First-principles data

According to HSE06, Pb2GeTe3 (Immm) (in the Sn2GeTe3 lattice) has a calculated minimum vertical band gap of 0.755 eV.
At the mBEEF level, SiSe2 (P-3m1) shows a calculated band gap of 1.0 eV. When SiSe2 (phase not stated) is measured, the band gap is 2.4 eV.
According to SCAN, CsHSe (P21/m) (remark: doubtful: it includes the strain energy of another functional's geometry) has a formation energy from the elements of -0.8 eV per atom. In experiments on CsHSe (Pm-3m), the formation enthalpy is -36.7 kcal/mol (298 K).
According to HSE06, LiCrTe2 (P-3m1) (parallel (FM) spin order) has a maximum site-projected spin moment of 3.307 Bohr magnetons. Experimentally, LiCrTe2 (P-3m1) has an ordered moment of 2.36 μB (for Cr, 4 K, neutron powder diffraction).
According to TM, Rh3Ni5 (Cmmm) has a calculated band gap of 0.0 eV.
According to optB88-vdW, Fe3CoNi12 (P4/mmm) has a magnetic moment per atom of 1.1 μB/atom.
According to LDA, anti-CdI2-type Ti2O (P-3m1) (shear strain of +2.25% between the [0001] and [1-100] directions) has a DOS within ~0.2 eV of EF of 0.363 states/eV per atom, a Fermi velocity averaged over the Fermi surface of 3.632 10⁵ m/s, a strain energy per atom of 2.005 meV per atom and a shearing stress (τ) of 2.265 GPa.
According to HSE06, Pb2Zn5S5Se2 (R3m) (in the Cd2Zn5S5Se2 lattice) has a calculated minimum vertical band gap of 1.930 eV.
According to PBEsol, HfZrSnSe6 (P3m1) has a formation energy from the elements of -0.8 eV per atom.
At the r2SCAN level, CaCrF6 (Fm-3m) shows a formation energy from the elements of -3.3 eV per atom.
At the LAK level, ZrMo2SiC4 (P3m1) (remark: doubtful: it includes the strain energy of another functional's geometry) shows a formation energy from the elements of 0.1 eV per atom.
According to r2SCAN+rVV10, C4H8N10O8 (P-1) (-0.8% biaxial strain in the (010) plane) (remark: doubtful) has an orientationally averaged effective hole mass (harmonic average) of 5.391 m_e.